Simulation summary

According to RPBE, a (10-10) film of Nb2C (about 8 Å thick, with V for the outermost Nb) has a work function φ of 3.3 eV.
At the r2SCAN level, the (0001) TiGe surface (P6₃/mmc, #194) (d_slab = 15.2 Å) shows a work function φ of 4.7 eV.
At the PBE level, Cl on the S site (ClS) (site 1 of 3) in a sheet of ordered PtSe₀.₂₅S₁.₇₅ (1/21 substitution) (remark: doubtful) shows a work function φ of 5.0 eV.
At the rev-vdW-DF2 level, the (100) LaPd₂Sb₂ surface (P4/nmm, #129) (d_slab = 9.3 Å) shows a work function φ of 4.3 eV.
According to PBE+D3(BJ), a 2D slab of HfSTe (P3m1, #156) (1 monolayer) has a work function φ of 4.7 eV.
At the PBE level, the (001) Hf₃C₂N surface (I4/mmm, #139) (d_slab = 20.6 Å) shows a work function φ of 3.3 eV.
At the PBE level, a film, in (100) orientation, of tungsten phosphide (thickness ≈ 9 Å) shows a work function φ of 4.9 eV.
At the PBE level, Ta on the vanadium site (Ta_V) in a sheet of VTeSe (with 25% tantalum) shows a work function φ of 4.9 eV.
At the PBEsol level, a film, in (112̄0) orientation, of LiSn₂As₂ (thickness of about 8 Å, with substitution of the outermost Sn by Al) shows a work function φ of 4.6 eV.
At the PBEsol level, the (112̄0) CoNiSi₄ surface (R3̄m, #166) (d_slab = 3.8 Å) shows a work function φ of 4.7 eV.
At the r2SCAN level, a film, in (112̄0) orientation, of tantalum nitride (thickness of about 7 Å, with substitution of the outermost Ta by Mo) (remark: doubtful) shows a work function φ of 4.3 eV.
At the vdW-DF2 level, a (10-10) film of AuZnGa (about 12 Å thick (on the ordered crystal's own axes), with Ag for the outermost Au) shows a work function φ of 4.4 eV.
According to revPBE, the (101̄0) PdAu surface (R3̄m, #166) (d_slab = 4.9 Å) has a work function φ of 5.3 eV.
According to PBE+D3(BJ), a 2D slab of PbCdTe₂ (remark: doubtful) has a work function φ of 2.7 eV.
According to PBE, the (110) surface of CoPtAuCu (Pmm2) (4.4 Å film) has a work function φ of 5.1 eV.
According to PBEsol, the (112̄0) SnSi₄C₃Ge₂ surface (P3m1, #156) (d_slab = 6.9 Å) has a work function φ of 4.3 eV.
According to r2SCAN, the (010) HfTiN surface (Cmmm, #65) (d_slab = 11.2 Å) has a work function φ of 3.6 eV.
Measurements on TaS2 (P63/mmc) find a work function of 5.6 eV. At the PBE+D3(BJ) level, a 2D slab of 6R-tantalum disulfide (1 monolayer) shows a work function φ of 5.0 eV.
According to PBEsol, the (001) Sr₂CuO₄ surface (I4/mmm, #139) (d_slab = 6.1 Å) has a work function φ of 3.8 eV.
According to PBE, the (0001) surface of CoCu2 (P-3m1) (12.7 Å film) has a work function φ of 4.8 eV.
Measurements on InP (zincblende, F-43m) find a work function of 4.65 eV. According to PBE, the (001) surface of rock-salt InP (Fm-3m) (13.8 Å film) has a work function φ of 4.6 eV.
At the PBE level, the (001) B27 titanium monosilicide surface (d_slab = 7.5 Å) shows a work function φ of 4.1 eV.
According to LDA, the (112̄0) ordered Hf₀.₅Zr₀.₅N surface (P6̄m2, #187) (d_slab = 7.8 Å) has a work function φ of 4.1 eV.
At the LDA level, a 2D slab of alpha-titanium nitride iodide (Pmmn, #59) (2-layer stack) shows a work function φ of 5.6 eV.
At the PBE level, the (010) ordered Hf₀.₅Ti₀.₅Si₂ surface (Amm2, #38) (d_slab = 5.4 Å) shows a work function φ of 4.5 eV.
At the PBE level, the (112̄0) Si₂CGe surface (R3m, #160) (d_slab = 5.2 Å) shows a work function φ of 4.8 eV.
According to PBEsol, the (100) PdAu₃ surface (I4/mmm, #139) (d_slab = 4.1 Å) has a work function φ of 5.5 eV.
At the r2SCAN level, the (100) surface of Mg3Zn2O5 (C2/m) (4.3 Å film) shows a work function φ of 5.3 eV.
When IrSi (Pnma) is measured, the work function is 5.08 eV (photoemission in UHV). According to PBE, the (100) MnP-type iridium monosilicide surface (d_slab = 16.7 Å) has a work function φ of 4.9 eV.
At the r2SCAN level, the (010) ordered Mg₀.₅Zn₀.₅O surface (Cmmm, #65) (d_slab = 7.8 Å) shows a work function φ of 5.2 eV.
At the PBEsol level, the (111) surface of L12 TiCo3 (Pm-3m) (10.2 Å film) shows a work function φ of 5.0 eV.
At the rVV10 level, a 2D slab of ordered Hf₀.₅Ti₀.₅Se₂ (C2/m, #12) (2-layer stack) shows a work function φ of 5.5 eV.